As measured, ZnO2 (Pa-3) has a band gap of 4.6 eV (nanostructure, optical absorption). When a (001) slab of pyrite-type ZnO₂ (t_film = 9.8 Å) is calculated with DFT-HSE06, the theoretical electronic band gap is 3.92 eV. We ran DFT-HSE06 on Ru3Co2Ni [P3m1] and found that its theoretical electronic band gap is 0.00 eV. When trigonal Cu2 Li14 O9 [P-3, trigonal] is calculated with DFT-HSE06 (remark: doubtful), the theoretical electronic band gap is 2.47 eV. We ran HISS on Sr2MgBi2 [Cmc21] and found that its theoretical electronic band gap is 1.25 eV.